Lu2Pt2O7 (space group Fd-3m), temperature: 300, mass of: Pt, mass: 106.4; Boltzmann equation in r2SCAN, with Pt's mass set to 106.4; κl,avg (300 K, BTE, r2SCAN, mass of one element modified) 12.81 W m⁻¹ K⁻¹; phonon thermal conductivity κph in the highest-κ direction at 300 K, from the Boltzmann equation with r2SCAN and a modified mass for one element 12.81 W m⁻¹ K⁻¹; smallest principal component of the lattice thermal conductivity tensor at 300 K from the Boltzmann transport equation with r²SCAN and a modified mass for one element 12.81 W m⁻¹ K⁻¹; ratio of maximum to minimum directional lattice thermal conductivity at 300 K from the Boltzmann transport equation with r2SCAN and an altered atomic mass for one element 1.00; isotopically pure average lattice thermal conductivity at 300 K (r2SCAN, BTE, one element's mass changed) 12.88 W m⁻¹ K⁻¹; average phonon linewidth-to-frequency ratio at 300 K from the r2SCAN Boltzmann transport equation with the mass of one element modified 1.40 %
SrMn2O3 (space group Cmc21); r2SCAN+U; total magnetic moment per atom 0.00 μ_B/atom
cubic Ti4N3 (space group #221); DFT (r2SCAN); total magnetic moment per atom 0.18 μ_B/atom
hexagonal Sc2Zr3Pt3 (space group #193); DFT (r2SCAN); total magnetic moment per atom 0.00 μ_B/atom
rhombohedral KVMoO6 (space group #160); hybrid DFT (HSE06); calculated direct band gap 3.35 eV
hexagonal CsMo3S3 (space group #176); DFT (r2SCAN); total magnetic moment per atom 0.00 μ_B/atom
Hf3S4 (space group Pnnm); DFT (r2SCAN); formation energy per atom -1.71 eV atom⁻¹
trigonal Mo2AlSi3(2-1-13) surface (space group #151); DFT (r2SCAN); surface energy γ 2.32 J/m^2
berndtite (tin(IV) sulfide) (space group #164), carriers: holes; a model fitted to full electron-phonon transport (PBEsol, on bands fitted to HSE06's); peak p-type power factor (PF) 9 μW/(cm K²)
Li5SbO5 (space group C2/m); PBE0; mean atomic volume 9.6 Å³/atom; vs observed: volume 9.64 Å³/atom (diffraction)
tetragonal RbTlS2 (space group #140); DFT (r2SCAN); formation energy per atom -0.78 eV atom⁻¹
monoclinic Ir3Te8 (space group #10); vdW-DF-cx; mean atomic volume 25.3 Å³/atom
triclinic NaCa3Gd4Ti3Ta4NbO28 (space group #1); hybrid DFT (HSE06); calculated direct band gap 4.38 eV
orthorhombic CaRh2O4 (space group #62), temperature: 300; DFT (r2SCAN); lattice contribution to the thermal conductivity at 300 K, maximized over direction (Boltzmann equation, r2SCAN functional) 24.96 W m⁻¹ K⁻¹; average lattice thermal conductivity κL at 300 K without isotope scattering (Boltzmann transport equation, r2SCAN) 14.63 W m⁻¹ K⁻¹; 4ph scattering rate Γ_4ph normalised by the total rate for heat-carrying modes at 300 K (BTE with r2SCAN force constants) 19.7 %; mean free path above which phonons carry half of the heat at 300 K (Boltzmann transport, r²SCAN) 51.1 nm; κph,a (300 K, r2SCAN BTE) 7.46 W m⁻¹ K⁻¹; lattice thermal conductivity along the b axis at 300 K (BTE, r2SCAN) 24.96 W m⁻¹ K⁻¹
monoclinic iron(III) phosphate(010) surface; r2SCAN+U; surface energy γ 0.82 J/m^2
tetragonal Hf2CoRhSb2(110) surface (space group #122), NM calculation; DFT (r2SCAN); surface energy γ 1.81 J/m^2